Simulation summary

Calculations on a (100)-oriented film of KMnF3 (ca. 9 Å thick, outermost fluorine exchanged for chlorine) with HSE yield a calculated band gap of 4.14 eV.

Calculations on an atomically thin sheet of Li2HfCl6 [R-3] (N = 3 layers) with HSE06+D3 yield a calculated band gap of 5.63 eV.

Calculations on the (010) surface plane of Cs2CaCd2S4 [C2/m] (4.2 Å thick layer) with DFT-LDA yield a calculated band gap of 1.66 eV.

Calculations on MnBiSe2Br [Pnma] with HSEsol (remark: not the ground state) yield a calculated band gap of 1.79 eV.

Calculations on LaCe3Pt16In4 [P-43m] with HSE yield a calculated band gap of 0.00 eV.

Calculations on MgS [F-43m] with HSE yield a calculated band gap of 4.52 eV.

With GGA-PBEsol, we obtain for a (110)-oriented film of FeP4 (ca. 9 Å thick, outermost phosphorus exchanged for arsenic) a calculated band gap of 0.56 eV.

With HSE, we obtain for MnSe2O5 [C2/c] a calculated band gap of 3.74 eV.

With r2SCAN+D3(BJ), we obtain for an atomically thin sheet of Ti3Te2 [I4/mmm] (N = 3 layers) a calculated band gap of 0.00 eV.

With HSE, we obtain for the (0001) surface plane of La2Se3 [R-3c] (13.0 Å thick layer) a calculated band gap of 2.94 eV. Experimentally, bulk La2Se3 (I-43d) has a band gap of 2.3 eV.

Calculations on a (100) film of Fe2Pd3Ni (about 12 Å thick ({112} on the underlying tetragonal axes), with Ru for the outermost Fe) with HSE yield a calculated band gap of 0.00 eV.

Calculations on the (010) surface plane of Ga5PAs3Sb [Imm2] (8.1 Å thick layer) with HSE03 yield a calculated band gap of 1.18 eV.

With HSE, we obtain for ordered Sc2Te1.75Se1.25 [Pm] a calculated band gap of 0.68 eV.

With r²SCAN, we obtain for the (001) surface plane of CaCoF4 [I41/a] (10.9 Å thick layer) a calculated band gap of 2.21 eV.

Calculations on the (100) surface plane of Cd2Zn3S3Se2 [Imm2] (7.9 Å thick layer) with WC yield a calculated band gap of 1.98 eV.

With HSE, we obtain for the (110) surface plane of La8PtAu2 [C2/m] (5.0 Å thick layer) a calculated band gap of 0.00 eV.

Calculations on a sheet of ZrSe2 [R-3m] (4 layers) with rVV10 yield a calculated band gap of 0.28 eV. Experimentally, ZrSe2 (P-3m1) has a band gap of 1.1 eV (film, doped, 1 layer, 300 K, ARPES).

With vdW-DF3-opt1, we obtain for Sr8ZnAg [Cmmm] a calculated band gap of 0.00 eV.

With HSE, we obtain for the (001) surface plane of UB12 [Fm-3m] (11.1 Å thick layer) a calculated band gap of 0.00 eV. In the lab, bulk UB12 (Fm-3m) shows a band gap of 0 eV (a metal, no gap).

Calculations on the (100) surface plane of Ni3Fe [P4/nmm] (4.9 Å thick layer) with HSE yield a calculated band gap of 0.00 eV.

With r²SCAN, we obtain for a (010) film of BeHg4Te5 (about 9 Å thick (on the ordered crystal's own axes), with S for the outermost Te) a calculated band gap of 0.80 eV.

With HSE, we obtain for the (0001) surface plane of Y2Pd6B [R-3m] (18.5 Å thick layer) a calculated band gap of 0.00 eV.

Calculations on the (010) surface of La3GaSi [P21/m] (9.7 Å film) with GGA-PBEsol yield a calculated band gap of 0.00 eV.

Calculations on the (10-11) surface plane of Mg4Au2In [R-3m] (4.0 Å thick layer) with rev-vdW-DF2 yield a calculated band gap of 0.00 eV.

With HSE06+D3(BJ), we obtain for Sn2PtS5Se [Cm] a calculated band gap of 1.86 eV.

Calculations on the (010) surface of In2ZrTe3 [C2/m] (12.8 Å film) with r²SCAN yield a calculated band gap of 0.26 eV.

Calculations on a sheet of Sn4PtS5Se5 [Cm] (2 layers) with HSE06+D3(BJ) yield a calculated band gap of 1.67 eV.

With HSE, we obtain for the (110) surface plane of V3W6Cr2 [C2/m] (12.7 Å thick layer) a calculated band gap of 0.00 eV.

With GGA-PBEsol, we obtain for the (100) surface of AgZnAsO4 [I-4] (5.0 Å film) a calculated band gap of 2.33 eV.

With GGA-PBEsol, we obtain for the (110) surface plane of KFe2Se3 [Cmcm] (6.9 Å thick layer) a calculated band gap of 0.00 eV.

Calculations on the (10-10) surface plane of TiNb2Ru3 [P-3m1] (11.4 Å thick layer) with HSEsol yield a calculated band gap of 0.00 eV.

With r²SCAN, we obtain for the (110) surface of LaSc2Al3 [P4/mmm] (12.2 Å film) a calculated band gap of 0.00 eV.